DFT results

Calculations on bismuth monochloride [C2/m, #12] with LDA yield a CBM effective mass of 0.15 mₑ. With LDA, we obtain for ordered Hf$_{0.6}$Zr$_{0.4}$N [I4/mmm, #139] an atomic volume of 11.3 Å³/atom. With PBEsol, we obtain for Sr$_{2}$RuZrO$_{6}$ [I4/m, #87] a crystal density of 6.002 g cm⁻³, a mean distance to the closest neighbouring atom of 2.111 Å, a lattice parameter a of 5.636 Å, a lattice constant c of 8.075 Å and an avg. NN distance at the Zr site (6 neighbors) of 2.065 Å. Calculations on ordered Si$_{2.5}$Ge$_{0.5}$C$_{2}$ [R3m, #160] (at 5 GPa) with LDA yield an atomic volume of 11.7 Å³/atom. When BN (hexagonal, P63/mmc) at ambient pressure is measured, the band gap is 6.0 eV (direct). With GW (G0W0@PBE), we obtain for w-BN [P63mc] (at 8 GPa) a calculated E$_{g}$ of 6.71 eV. Calculations on Ba$_{2}$ZrTiO$_{6}$ [Amm2, #38] (+3.38% shear strain between [010] and [100]) with LDA yield an E(ε) − E(0) of 4.907 meV atom⁻¹ and a σ$_{shear}$ of 3.426 GPa. Calculations on Sr2PtSO6 [I4/m] with PBE yield an E$_{f}$ of -1.52 eV per atom. Calculations on HfSn$_{3}$S$_{8}$ [R-3m, #166] (-0.5% uniaxial strain along [1-100]) with PBE yield an E(ε) − E(0) of 0.140 meV atom⁻¹ and a tension-positive uniaxial stress of -0.310 GPa. With r2SCAN, we obtain for magnesium zirconate [Cm, #8] (-1.2% biaxial strain in the (001) plane) an atomic volume of 11.9 Å³/atom. In experiments on unstrained FeOCl (Pmmn), the density is 3.606 g/cm³ (single crystal, X-ray density). With rVV10, we obtain for ferric oxychloride [P2/c, #13] (-1% uniaxial strain along [100]) a lattice parameter a of 3.376 Å, a unit-cell parameter b of 7.825 Å, a lattice constant c of 4.945 Å, a crystal density of 3.674 g cm⁻³, a mean distance to the closest neighbouring atom of 2.067 Å and a distance from chlorine to the closest atom in its first coordination shell of 2.366 Å. With PBE, we obtain for AlB2-type yttrium diboride (+2% biaxial strain in the (0001) plane) a strain perpendicular to the (0001) plane of -0.826 %. Calculations on RbK5Cl6 [#12] (ε_biax = +2.25% in the (100) plane, all other strains zero) with PBEsol yield a directionally averaged hole effective mass (harmonic mean) of 1.671 mₑ, an E(ε) − E(0) of 3.314 meV atom⁻¹ and an average of the two in-plane principal stresses (tension taken as positive) of 0.818 GPa. With r2SCAN, we obtain for Ga6Al2P7As [P3m1] (+0.75% biaxial strain in the (0001) plane) a lattice parameter a of 3.893 Å, a lattice constant c of 25.41 Å, a crystal density of 3.803 g cm⁻³, a mean distance to the closest neighbouring atom of 2.376 Å, a distance from phosphorus to the closest atom in its first coordination shell of 2.371 Å and a maximum first-shell P–neighbour separation r$_{max}$ of 2.382 Å. With PBE, we obtain for tetragonal cerium orthovanadate [I4$_{1}$/amd, #141] (+0.8% biaxial strain in the (100) plane) (remark: doubtful) a DOS within ~0.4 eV of E$_{F}$ of 0.765 states/eV per atom and a spin polarization near E$_{F}$ of 86.07 %. When RuGe (P213) is measured, the band gap is 0.15 eV (B20 cubic, ceramic, electrical resistivity). With HSE06@PBE, we obtain for FeSi-type RuGe (remark: doubtful: the step to a band edge, which was taken from another method's bands, may not hold here) a calculated E$_{g}$ of 0.21 eV. Calculations on Sc$_{2}$InGaS$_{6}$ [P-6m2, #187] with LDA (remark: doubtful: the gap is so narrow that the bands may be crossed or inverted) yield a calculated E$_{g}$ of 0.08 eV.